Simulation summary

HSE03 run on ordered Sn0.5Si0.3Ge0.2 in Cm finished: volume per atom = 28 Å^3/atom
HSEsol run on lanthanum indium oxide (La2InO2) in I4/mmm, +0.8% equibiaxial strain in (001) finished: volume per atom = 24 Å^3/atom
SevenNet-0 (machine-learned potential) run on iridium aluminum oxide (IrAlO4) in I4_1md, at a pressure of 10 GPa finished: volume per atom = 10 Å^3/atom
MACE-MPA-0 (machine-learned potential) run on GaKGeO4 in I-4, ordered I-4 structure with 33% unlike-atom pairs finished: volume per atom = 17 Å^3/atom
DFT-r2SCAN run on cesium bromodichloride in P6_3/mmc, +1% equibiaxial strain in (0001) finished: volume per atom = 51 Å^3/atom
EAM (force field) run on TiPdNi4 in F-43m, -1.2% uniaxial strain along [001] finished: volume per atom = 13 Å^3/atom
DFT-PBEsol run on Cu4AgAl5 intermetallic in P4/mmm, +2.4% [110] uniaxial strain finished: volume per atom = 14 Å^3/atom
DFT-PBEsol run on potassium lead cadmium telluride (K2PbCd2Te4) in C2/m finished: volume per atom = 34 Å^3/atom
GFN1-xTB (tight binding) run on rock-salt titanium(IV) carbide, +1% [110] uniaxial strain finished: volume per atom = 10 Å^3/atom [experiment: unstrained TiC (Fm-3m): volume 10.13 Å³/atom (diffraction)]
DFT-PBEsol run on ordered Mg3Sn0.5Si0.5O in P4/mmm finished: volume per atom = 16 Å^3/atom
PET-MAD-S 1.6+D3(BJ) (machine-learned potential) run on C6Al2Cl10N2S4 in P-1, at a pressure of 3 GPa finished: volume per atom = 19 Å^3/atom [experiment: C6Al2Cl10N2S4 (P-1) at ambient pressure: volume 22.63 Å³/atom (293 K, diffraction)]
DFT-PBEsol run on MnPtFe4 intermetallic in Cmmm finished: volume per atom = 12 Å^3/atom
PET-OMAD-S (machine-learned potential) run on L12 TiPt3 in Pm-3m, -0.5% uniaxial strain along [001] finished: volume per atom = 15 Å^3/atom [experiment: unstrained TiPt3 (Pm-3m): volume 14.80 Å³/atom (diffraction)]
SevenNet-l3i5 (machine-learned potential) run on lanthanum cadmium silver silicide (LaCdAg3Si2) in Amm2 finished: volume per atom = 20 Å^3/atom
DFT-r2SCAN run on lutetium copper oxide (LuCuO3) in Pbcm finished: volume per atom = 12 Å^3/atom
DFT-r2SCAN run on cesium rhodium chloride (Cs2RhCl5) in P4/mmm finished: volume per atom = 33 Å^3/atom
SG4 run on ordered Cs1.5Na1.5Sb in P3m1 finished: volume per atom = 42 Å^3/atom
HSE06+D3(BJ) run on C6H12N2S4 in P-1 finished: volume per atom = 11 Å^3/atom
MACE-MPA-0 (machine-learned potential) run on simple cubic barium bismuth oxide, at a pressure of 3 GPa finished: volume per atom = 17 Å^3/atom [experiment: BaBiO3 (C2/m) at ambient pressure: volume 16.35 Å³/atom (diffraction)]
DFT-PBEsol run on lanthanum thallium sulfide (LaTlS2) in P2/m, ordered P2/m structure with 67% unlike-atom pairs finished: volume per atom = 26 Å^3/atom
PET-OMat-S+D3(BJ) (machine-learned potential) run on CIP in Pmmn finished: volume per atom = 30 Å^3/atom
DFT (LDA) run on AsSeI in C2/m finished: volume per atom = 28 Å^3/atom [experiment: AsSeI (P21/c): volume 30.09 Å³/atom (diffraction)]
DFT-PBEsol run on zinc molybdenum oxide (Zn2MoO4) in C2/c finished: volume per atom = 13 Å^3/atom
DFT-PBEsol run on ordered InGaSn0.5Ge0.5Se3 in Amm2, +1.5% equibiaxial strain in (001) finished: volume per atom = 23 Å^3/atom
DFT-HSE06 run on 3R-CuCNS, -1% equibiaxial strain in (10-10) finished: volume per atom = 18 Å^3/atom [experiment: unstrained CuCNS (Pbca): volume 16.53 Å³/atom (diffraction)]
HSE06+D3 run on bismuth indium sulfide (BiInS3) in R3m finished: volume per atom = 24 Å^3/atom
DFT-r2SCAN run on wurtz-stannite CdCu2SiSe4 finished: volume per atom = 22 Å^3/atom
DFT-r2SCAN run on strontium gallium silicide (Sr4GaSi3) in Pmm2, +1% [001] uniaxial strain finished: volume per atom = 29 Å^3/atom
PET-OMat-S (machine-learned potential) run on Sr6TeS4Se in C2/m, at a pressure of 2 GPa finished: volume per atom = 29 Å^3/atom
MACE-MPA-0 (machine-learned potential) run on Zr4NO in I4_1md, -2% [001] uniaxial strain finished: volume per atom = 16 Å^3/atom
DFT-PBEsol run on Ru4IrRh3Co6 intermetallic in Pm finished: volume per atom = 12 Å^3/atom
r2SCAN+D3(BJ)-ATM run on periodobenzene in P2_1/c, -1.5% equibiaxial strain in (001) finished: volume per atom = 25 Å^3/atom [experiment: unstrained C6I6 (P21/c): volume 25.07 Å³/atom (100 K, diffraction)]